Simulation summary

Task: estimate the HSE06 result for Sr2ThTe4 (space group I-42d, tetragonal).
Answer: calculated Eg^dir 1.94 eV

Task: estimate the r2SCAN result for LuCdAl (space group P6_3mc, hexagonal).
Answer: enthalpy of formation -0.38 eV atom⁻¹

Q: What does PBE give for B2 HfOs (NM calculation)?
A: The ρ is 17.66 g/cm³, the cohesion energy is 8.07 eV atom⁻¹ and the total DOS at the Fermi energy is 0.15 per eV per atom.

Task: estimate the the RPA on formation and cohesion (on PBEsol's orbitals) result for Pd3Pb (space group Pm-3m, cubic).
Answer: atomisation energy per atom within the random phase approximation (RPA) 3.71 eV atom⁻¹ and ACFDT-RPA formation energy -0.35 eV atom⁻¹
In experiments on it, the formation enthalpy is -118.4 kJ/mol, or -0.3068 eV/atom (high-temperature direct synthesis calorimetry).

Task: estimate the r2SCAN result for Th7Al13 (space group P-6, hexagonal).
Answer: ρ 6.74 g/cm³, signed distance to the hull of all other phases (positive above) 63 meV atom⁻¹, cohesion energy 4.84 eV atom⁻¹ and total DOS at the Fermi energy 0.37 per eV per atom

Task: estimate the r2SCAN result for Ag2PbO2 (space group C2/c, monoclinic).
Answer: ρ 8.54 g/cm³, signed distance to the hull of all other phases (positive above) -11 meV atom⁻¹ and cohesion energy 3.48 eV atom⁻¹

Task: estimate the r2SCAN result for YTaCo4Sn2 (space group I41/amd).
Answer: V/N 15.5 Å³ per atom

Q: What does r2SCAN give for NaAlGe (space group P4/nmm, tetragonal)?
A: The shear modulus G is 27 GPa and the elastic modulus (E) is 66 GPa.